DFT results

With DFT-PBEsol, we obtain for BaPt (P63/mmc) (remark: doubtful: it includes the strain energy of another functional's geometry) a formation energy of -0.7 eV/atom.
With DFT-PBEsol, we obtain for Ir2Al8Ge (C2/m) a formation energy of -0.5 eV/atom.
Calculations on Al2Hg2AuAg3Sc8 (Cm) with DFT-r2SCAN yield a formation energy of -0.5 eV/atom.
Calculations on Cd2MgSTe2 (Cm) with PET-MAD-S 1.6 (machine-learned potential) yield a formation energy of -0.8 eV/atom.
With BEEF-vdW, we obtain for W2S3Te (C2/m) (remark: doubtful: it includes the strain energy of another functional's geometry) a formation energy of -0.6 eV/atom.
Calculations on ZnAg2SiSe2Te2 (Fmm2) with DFT-r2SCAN yield a formation energy of -0.3 eV/atom.
Calculations on Sc6As5Se (C2/m) with AM05 (remark: doubtful: it includes the strain energy of another functional's geometry) yield a formation energy of -1.5 eV/atom.
With r2SCAN+D3(BJ), we obtain for Cu4As (I4/m) (remark: doubtful: it includes the strain energy of another functional's geometry) a formation energy of 0.0 eV/atom.
With DFT-r2SCAN, we obtain for Sc5ZrIn4 (P4/mmm) a formation energy of -0.5 eV/atom.
With WC, we obtain for AlAgSSe (Cc) (remark: doubtful: it includes the strain energy of another functional's geometry) a formation energy of -0.7 eV/atom.
Calculations on Mo10Ta (C2/m) with rev-vdW-DF2 (remark: doubtful: it includes the strain energy of another functional's geometry) yield a formation energy of 0.0 eV/atom.
With rSCAN, we obtain for proustite silver thioarsenite (remark: doubtful: it includes the strain energy of another functional's geometry) a formation energy of -0.2 eV/atom. Measurements on it find a formation enthalpy of -111.3 kJ/mol (powder, 298 K, high-temperature reaction calorimetry).
Calculations on SnScGe2 (Cmcm) with DFT-PBEsol yield a formation energy of -0.3 eV/atom.
With PET-OMAD-S+D3(BJ) (machine-learned potential), we obtain for PtSn2HfSe8 (Cm) a formation energy of -0.6 eV/atom.
With DFT-r2SCAN, we obtain for ZnCoSrP (P4/nmm) a formation energy of -0.6 eV/atom.
With r2SCAN+SOC, we obtain for AuPd2Sc3Mg3 (P-62m) (remark: doubtful: it includes the strain energy of another functional's geometry) a formation energy of -0.6 eV/atom.